Task: estimate the PBEsol result for a neutral vacant B site in Ba$_2$PbB$_6$O$_{12}$ in #148 (42-site supercell) (remark: doubtful).
Answer: calculated largest spacing between adjacent energy levels near the Fermi level 1.992 eV

Q: What does HSE06 give for Te substituting for As in In3AlAs4 in I-42m (1 in 16)?
A: The calculated largest spacing between adjacent energy levels near the Fermi level is 0.793 eV and the calculated occupied-unoccupied gap is 0.000 eV.

Q: What does r2SCAN+rVV10 give for a Pb-on-Al substitution (site 1 of 2) in Ga$_3$Al$_2$BAs$_6$ in #1 (1-in-4 replacement)?
A: The calculated largest spacing between adjacent energy levels near the Fermi level is 0.249 eV and the calculated occupied-unoccupied gap is 0.000 eV.

Q: What does HSE12s give for a neutral C interstitial in Ca8AuBi5 in I-4 (28-atom cell) (remark: doubtful)?
A: The calculated largest spacing between adjacent energy levels near the Fermi level is 0.452 eV and the calculated occupied-unoccupied gap is 0.452 eV.

Q: What does PBE0 give for In$_5$GaAs$_2$Sb$_4$ in #1 (remark: doubtful)?
A: The calculated largest spacing between adjacent energy levels near the Fermi level is 0.668 eV and the calculated occupied-unoccupied gap is 0.668 eV.

Task: estimate the r2SCAN+D3(BJ) result for a Re-on-In substitution in delafossite silver indium oxide (1-in-7 replacement) (remark: doubtful: the moment doesn't fit the electron count, so bands are partly filled on this k-mesh).
Answer: calculated largest spacing between adjacent energy levels near the Fermi level 0.442 eV and calculated occupied-unoccupied gap 0.000 eV
When undoped AgInO2 (α, delafossite, R-3m) is measured, the band gap is 1.92 eV.

Task: estimate the rev-vdW-DF2 result for a neutral vacant S site (site 2 of 3) in PbCd$_5$S$_3$Te$_3$ in #8 (36-site supercell).
Answer: calculated largest spacing between adjacent energy levels near the Fermi level 0.892 eV and calculated occupied-unoccupied gap 0.892 eV

Q: What does v2-sregTM give for Pb$_7$S$_3$Se$_4$ in #12?
A: The calculated largest spacing between adjacent energy levels near the Fermi level is 0.529 eV and the calculated occupied-unoccupied gap is 0.529 eV.

Task: estimate the HSE06 result for a vanadium-on-Si substitution in Si$_2$CN$_4$ in #7 (1-in-8 replacement).
Answer: calculated largest spacing between adjacent energy levels near the Fermi level 2.514 eV, calculated occupied-unoccupied gap 2.514 eV and net spin magnetization integrated over the cell 1 μB

Q: What does SCAN give for a neutral As-on-P antisite (site 3 of 4) in In5AlP4As2 in Pm (24-atom cell)?
A: The calculated largest spacing between adjacent energy levels near the Fermi level is 0.854 eV and the calculated occupied-unoccupied gap is 0.854 eV.

Task: estimate the HSE06 result for Bi substituting for Cd in Ag2CdSiS4 in Pmn21 (1 in 4).
Answer: calculated largest spacing between adjacent energy levels near the Fermi level 1.275 eV, calculated occupied-unoccupied gap 1.275 eV, net spin magnetization integrated over the cell 1 μB and max. atomic spin moment m$_s$ 0.336 μB
When undoped Ag2CdSiS4 (Pmn21) is measured, the band gap is 2.56 eV (powder, diffuse reflectance).

Task: estimate the r2SCAN50 result for a Na-on-Si substitution in stishovite (silicon(IV) oxide) in #136 (doped with 12.5% sodium) (remark: doubtful: the cell isn't fully relaxed).
Answer: calculated largest spacing between adjacent energy levels near the Fermi level 4.944 eV, net spin magnetization integrated over the cell 3 μB and max. atomic spin moment m$_s$ 0.478 μB
In the lab, undoped SiO2 (P42/mnm) shows an optical gap of 8.75 eV (single crystal, 290 K, optical absorption threshold).

Q: What does HSE06+D3(BJ) give for a Cl-on-Br substitution in YHBrI in #186 (1-in-8 replacement)?
A: The calculated largest spacing between adjacent energy levels near the Fermi level is 4.047 eV and the calculated occupied-unoccupied gap is 4.047 eV.

Task: estimate the PBEsol result for a neutral vacant N site (site 6 of 6) in Sc$_3$In$_2$GaN$_6$ in #38 (24-site supercell).
Answer: calculated largest spacing between adjacent energy levels near the Fermi level 0.385 eV and calculated occupied-unoccupied gap 0.000 eV

Task: estimate the vdW-DF-cx result for a neutral vacant K site in KMgAuSe$_2$ in #13 (30-site supercell).
Answer: calculated largest spacing between adjacent energy levels near the Fermi level 2.169 eV and calculated occupied-unoccupied gap 0.000 eV

Q: What does LDA give for a Co-on-Sc substitution (site 2 of 2) in discandium trisulfide in #70 (1-in-16 replacement)?
A: The calculated largest spacing between adjacent energy levels near the Fermi level is 0.395 eV and the calculated occupied-unoccupied gap is 0.395 eV.
In experiments on undoped Sc2S3 (Fddd), the band gap is 2.78 eV.

Q: What does HSE06 give for Bi substituting for Te in alpha-TeO2 in P41212 (1 in 8)?
A: The calculated largest spacing between adjacent energy levels near the Fermi level is 3.530 eV, the calculated occupied-unoccupied gap is 0.000 eV, the net spin magnetization integrated over the cell is 1 μB and the max. atomic spin moment m$_s$ is 0.076 μB.
When undoped TeO2 (P41212) is measured, the optical gap is 3.5 eV.

Task: estimate the HSE06 result for a neutral Ru antisite on the Fe site in RuFeP$_4$ in #10 (24-site supercell).
Answer: calculated largest spacing between adjacent energy levels near the Fermi level 1.051 eV and calculated occupied-unoccupied gap 1.051 eV

Task: estimate the HSEsol result for a Mn-on-Zn substitution in ordered Cd$_{0.75}$Zn$_{0.25}$S$_{0.75}$Te$_{0.25}$ in #156 (1-in-4 replacement).
Answer: calculated largest spacing between adjacent energy levels near the Fermi level 0.584 eV, calculated occupied-unoccupied gap 0.584 eV, net spin magnetization integrated over the cell 5 μB and max. atomic spin moment m$_s$ 4.510 μB

Task: estimate the WC result for Pb substituting for Ga in Ga2Si2O7 in C2/m (1 in 8).
Answer: calculated largest spacing between adjacent energy levels near the Fermi level 2.363 eV and calculated occupied-unoccupied gap 0.062 eV

Q: What does HISS give for a sheet of Mo2SSe2Te?
A: The calculated largest spacing between adjacent energy levels near the Fermi level is 1.908 eV and the calculated occupied-unoccupied gap is 1.908 eV.

Q: What does PBE0 give for ordered ZnSnP$_{1.5}$Sb$_{0.5}$ in #5?
A: The calculated largest spacing between adjacent energy levels near the Fermi level is 1.623 eV and the calculated occupied-unoccupied gap is 1.623 eV.

Task: estimate the r2SCAN result for a Sb-on-Mg substitution in orthorhombic magnesium silicon nitride in #33 (doped with 25% antimony) (remark: doubtful: the cells may differ in a second way, such as a distortion that only some of them made, so their differences needn't come from the stated change).
Answer: calculated largest spacing between adjacent energy levels near the Fermi level 0.856 eV and calculated occupied-unoccupied gap 0.434 eV
When undoped MgSiN2 (wurtzite-type superstructure, orthorhombic, Pna21) is measured, the band gap is 5.6 eV (powder, X-ray absorption and emission spectroscopy).

Q: What does HSE06 give for a P-on-Se substitution (site 2 of 5) in ordered Cd$_{0.875}$Zn$_{0.125}$Se$_{0.625}$Te$_{0.375}$ in #6 (1-in-10 replacement) (remark: doubtful)?
A: The calculated largest spacing between adjacent energy levels near the Fermi level is 1.157 eV, the net spin magnetization integrated over the cell is 0.000 μB and the max. atomic spin moment m$_s$ is 0.000 μB.

Q: What does PBE0 give for Ba3NiSb2O9 in P-3m1?
A: The calculated largest spacing between adjacent energy levels near the Fermi level is 2.744 eV, the calculated occupied-unoccupied gap is 2.744 eV and the max. atomic spin moment m$_s$ is 1.776 μB.

Task: estimate the r2SCAN0 result for Se substituting for Br in K3F2Br in Immm (1 in 5).
Answer: calculated largest spacing between adjacent energy levels near the Fermi level 3.083 eV, calculated occupied-unoccupied gap 2.736 eV, net spin magnetization integrated over the cell 1 μB and max. atomic spin moment m$_s$ 0.833 μB

Task: estimate the LDA result for a neutral Te antisite on the Cu site in Cu$_2$TeBr$_6$ in #148 (36-site supercell).
Answer: calculated largest spacing between adjacent energy levels near the Fermi level 0.683 eV and calculated occupied-unoccupied gap 0.000 eV

Q: What does HSE06 give for a Ge-on-P substitution (next to 4 In) in In$_5$GaP$_4$As$_2$ in #115 (1-in-8 replacement)?
A: The calculated largest spacing between adjacent energy levels near the Fermi level is 0.646 eV and the calculated occupied-unoccupied gap is 0.000 eV.

Task: estimate the LC-ωPBE result for an As-on-Sb substitution (next to 1 Co, 1 Rh and 2 Sb) in RhCo$_3$Sb$_{12}$ in #148 (1-in-24 replacement).
Answer: calculated largest spacing between adjacent energy levels near the Fermi level 4.077 eV and calculated occupied-unoccupied gap 4.077 eV

Task: estimate the r2SCAN result for a neutral vacant Br site in Na$_2$HOBr in #11 (30-site supercell).
Answer: calculated largest spacing between adjacent energy levels near the Fermi level 2.999 eV and calculated occupied-unoccupied gap 0.000 eV

Q: What does HSE06 give for a Sn-on-Al substitution in BeLa$_3$AlS$_7$ in #173 (1-in-4 replacement)?
A: The calculated largest spacing between adjacent energy levels near the Fermi level is 1.248 eV, the calculated occupied-unoccupied gap is 0.619 eV, the net spin magnetization integrated over the cell is 1 μB and the max. atomic spin moment m$_s$ is 0.239 μB.

Q: What does vdW-DF2 give for neutral interstitial H in InGaBP$_3$ in #8 (36-site supercell)?
A: The calculated largest spacing between adjacent energy levels near the Fermi level is 0.357 eV and the calculated occupied-unoccupied gap is 0.057 eV.